Calculated properties

According to r²SCAN, a neutral gallium-site vacancy (site 4 of 6) in As4 Ga6 N1 P1 in #8 (supercell of 36 atoms) (remark: doubtful: the result may have an error that comes from the set-up or the analysis) has an average outward relaxation of the first-neighbor shell around the defect of 0.451 angstrom.

According to PBEsol, the (111) surface of Sc6Sn2N in Fm-3m (15.4 Å film) has a work function of 3.83 eV.

At the HSE06 level, a neutral gallium-site vacancy (site 1 of 2) in ordered In0.75Ga0.25As in #160 (vs. pure elements, 48 atoms/cell) (remark: doubtful: it includes the strain energy of another functional's geometry) shows a formation energy of 4.18 eV.

At the rev-vdW-DF2 level, a sheet of 1T'-WTe2 in P21/m (2 layers) shows a work function of 4.70 eV. Measurements on WTe2 (Pmn21) find a work function of 4.9 eV ((001) face, laser ARPES).